Computed values

Crystal	Symmetry	Functional	Volume [Å³ per atom]	experiment
NaFePO5	P1	HSE06	12.6	-
orthorhombic lead hafnate (PbHfO₃)	Cmcm	r2SCAN+rVV10	14.0	PbHfO3 (Pbam): volume = 14.10 Å³/atom (100 K, diffraction)
triclinic RbLi₃GeO₄	P-1	r²SCAN	11.7	-
rhombohedral ZnPtF₆	R-3	r²SCAN	12.3	volume = 12.37 Å³/atom (diffraction)
orthorhombic Tl₂PdSe₂	Immm	r²SCAN	26.7	-
hexagonal Ag₃Ga	P6₃/mmc	r²SCAN	16.9	-
orthorhombic TbDyO₂Cl₂	Pmma	PBE	17.3	-
hexagonal USeS	P-62m	r²SCAN	22.1	-
Ti2MoB4	Imm2	r²SCAN	9.5	-
triclinic Gd₂OsO₇	P-1	r²SCAN	14.4	-
L21 ScAg₂In	-	PBE	19.7	volume = 18.97 Å³/atom (diffraction)
cubic mercuric iodide (HgI₂)	I-43m	r²SCAN	56.5	HgI2 (P42/nmc): volume = 39.46 Å³/atom (diffraction)